DFT results

[r2SCAN] Rb4NiO4 (space group #12): ΔEf = -1.22 eV/atom
[PET-OMat-S+D3(BJ) (machine-learned potential)] C4H4I2ZnN2 (space group Imma), at 1.5 GPa: atomic volume = 13.4 Å^3/atom
[r2SCAN] KIBr2 (space group P63/mmc) (remark: without LO-TO splitting): highest Γ-point phonon frequency = 205 cm^-1
[r2SCAN] TlInCuCl2Br2 (space group I4mm): mean density of states in a window of roughly ±0.4 eV centred on EF = 0.412 states/eV per atom
[r2SCAN] Pd6Cu2B (space group Fm-3m), +3% biaxial strain in the (001) plane: ρ = 10.21 g cm⁻³, average nearest-neighbor distance = 2.201 angstrom, shortest bond length from Cu to its first coordination sphere = 2.784 angstrom, longest Cu bond length in the first coordination shell = 2.890 angstrom, ε⊥ (normal to the (001) plane) = -4.519 %
[HSE06] elpasolite Cs2NaInF6: calculated min. direct gap = 7.784 eV, shear modulus (VRH average) = 18.26 GPa, E_Hill = 46.63 GPa, elastic stiffness constant C11 = 53.37 GPa, elastic stiffness constant C12 = 25.58 GPa, elastic stiffness constant C44 = 21.92 GPa
[PBEsol] InGa2AlSb4 (space group #111) (remark: doubtful: differences from other cells or methods may come from unequal k-meshes, smearings or other settings): shear modulus (VRH average) = 25.82 GPa, E_Hill = 65.82 GPa, elastic stiffness constant C11 = 72.61 GPa, elastic stiffness constant C12 = 36.04 GPa, elastic stiffness constant C13 = 36.58 GPa, elastic stiffness constant C33 = 74.53 GPa
[PBEsol] RbUF6 (space group #148): ΔEf = -3.39 eV/atom; vs experiment: RbUF6 (C2/m): formation enthalpy -2720 kJ/mol (298.15 K, solution calorimetry)